C1 Ru4 Si3 [R3] was studied in PBEsol, where its lowest optical phonon frequency at Γ (imaginary shown as negative) equals 156.9 cm^-1.
lead carbonate [R3m] was studied in PBEsol, where its lowest optical phonon frequency at Γ (imaginary shown as negative) equals 84.98 cm^-1.
A sheet of Cd2AsI (on the lattice of Cd2AsBr) was studied in LDA, where its lowest optical phonon frequency at Γ (imaginary shown as negative) equals 32.74 cm^-1.
Within LDA, ordered Mg0.5Zn0.5O [R-3m] (-1% biaxial strain in the (0001) plane) is found to have a lowest optical phonon frequency at Γ (imaginary shown as negative) of 176.4 cm^-1.
Within PBE, Al1 Au1 N2 [R3m] is found to have a lowest optical phonon frequency at Γ (imaginary shown as negative) of 104.2 cm^-1.
Within PBEsol, AgAlTe2 [P-3m1] (+3% biaxial strain in the (0001) plane, other dimensions held) is found to have a lowest optical phonon frequency at Γ (imaginary shown as negative) of 33.60 cm^-1.
ordered In0.5Ga0.5S0.5Se0.5 [P-6m2] was studied in PBE+D3(BJ), where its lowest optical phonon frequency at Γ (imaginary shown as negative) equals 18.36 cm^-1.
δ′-LiAl3 [Pm-3m] was studied in r2SCAN, where its lowest optical phonon frequency at Γ (imaginary shown as negative) equals 225.0 cm^-1.
Within PBE, a sheet of MoS2 (+1.5% uniaxial strain in its plane, at right angles to a shortest lattice vector) is found to have a lowest optical phonon frequency at Γ (imaginary shown as negative) of 273.1 cm^-1.
Within PET-OMat-S+D3(BJ) (machine-learned potential), antimony sulfide [R-3m] (-1.2% biaxial strain in the (0001) plane) is found to have a lowest optical phonon frequency at Γ (imaginary shown as negative) of 52.76 cm^-1.
Within MACE-MPA-0 (machine-learned potential), CdHgSSe [P3m1] (-1.6% uniaxial strain along [0001]) is found to have a lowest optical phonon frequency at Γ (imaginary shown as negative) of 28.29 cm^-1.
Within PBE, Lu2CuGa8 [P4/mmm] is found to have a lowest optical phonon frequency at Γ (imaginary shown as negative) of 56.59 cm^-1.
ordered Cd0.5Zn0.5Te [P-4m2] (-3% biaxial strain in the (001) plane, other dimensions held) was studied in PBE, where its lowest optical phonon frequency at Γ (imaginary shown as negative) equals 35.82 cm^-1.
N3 Nb1 Ta2 [R32] (+1.6% biaxial strain in the (10-10) plane, other dimensions held) was studied in SevenNet-l3i5 (machine-learned potential), where its lowest optical phonon frequency at Γ (imaginary shown as negative) equals 142.4 cm^-1.
Ge1 Si2 [Imma] was studied in Tersoff (force field), where its lowest optical phonon frequency at Γ (imaginary shown as negative) equals 159.7 cm^-1.
ordered HgS0.25Se0.375Te0.375 [Pm] was studied in Stillinger-Weber (force field), where its lowest optical phonon frequency at Γ (imaginary shown as negative) equals 29.38 cm^-1.
As2 Ga3 P1 [Imm2] (-2.25% uniaxial strain along [001]) was studied in GFN1-xTB (tight binding), where its lowest optical phonon frequency at Γ (imaginary shown as negative) equals 64.75 cm^-1.
Al1 As3 Ga2 [I-4m2] (+1% uniaxial strain along [110]) was studied in PBE, where its lowest optical phonon frequency at Γ (imaginary shown as negative) equals 72.49 cm^-1.
Within LDA, ordered Si0.5Sn0.5 [P-3m1] is found to have a lowest optical phonon frequency at Γ (imaginary shown as negative) of 47.08 cm^-1.
LiNbO3-type magnesium metasilicate (+1.2% biaxial strain in the (0001) plane) was studied in PBE, where its lowest optical phonon frequency at Γ (imaginary shown as negative) equals 260.8 cm^-1, its mean electronic dielectric constant ε∞ equals 3.405, its directionally averaged long-wavelength refractive index equals 1.845 and its Δn (ne − no) equals 0.003. When unstrained MgSiO3 (Pbca) is measured, the electronic permittivity is 2.76 (along a, 60 K, polarised infrared reflectance). When unstrained MgSiO3 (enstatite, Pbca) is measured, the size of the birefringence is 0.01 (at 589 nm). When unstrained MgSiO3 (phase not stated) is measured, the refractive index is 1.65 (at 589 nm).
Within PBEsol, a two-dimensional structure of germanium selenide is found to have a lowest optical phonon frequency at Γ (imaginary shown as negative) of 70.74 cm^-1.
C11b niobium disilicide was studied in PBE, where its lowest optical phonon frequency at Γ (imaginary shown as negative) equals 254.8 cm^-1.
Within PBE, alpha-GeTe [R3m] (-1% biaxial strain in the (11-20) plane) is found to have a lowest optical phonon frequency at Γ (imaginary shown as negative) of 89.67 cm^-1.
Within PET-OMAD-S+D3(BJ) (machine-learned potential), Mg3 Se1 Te2 [P3m1] is found to have a lowest optical phonon frequency at Γ (imaginary shown as negative) of 18.57 cm^-1.